Simulation summary

HSE06 run on ZnCuScP2 in P3m1, No. 156 finished: computed least direct gap = 1.09 eV
r2SCAN+rVV10 run on Ir2SrO5 in Pbcm, No. 57 (remark: the magnetic order is undecided) finished: net magnetic moment = 0.15 μB per atom
r²SCAN run on Hf3Se in Cmcm, No. 63 finished: bulk modulus = 128 GPa
r²SCAN run on AlScSiO5 in C2/c, No. 15 finished: formation energy = -3.35 eV per atom
r2SCAN+U run on In2NiCaO5 in C2/m, No. 12 finished: largest atomic moment = 1.67 μB, magnetisation = 0.00 T, lead of parallel spins over the best other order = -32 meV per magnetic atom
r2SCAN+rVV10 run on ordered Hg0.5Zn0.5As2 in Pc, No. 7 finished: volume = 24.8 Å³ per atom
r2SCAN+DMFT at 600 K with a fixed double counting, paramagnetic run on Pd2V in Immm, No. 71, double counting: fixed, bands: r2scan, kelvin: 600 finished: paramagnet's gap by DMFT = 0.0 eV, mass enhancement by DMFT = 1.41, paramagnet's largest lasting local moment along one axis by DMFT = 0.53 μB, largest instantaneous local moment along one axis by DMFT = 2.03 μB
HSE06 run on CuGaO2 in Pna21 finished: computed band gap = 1.55 eV [observed: band gap 1.47 eV (powder, diffuse reflectance absorption edge)]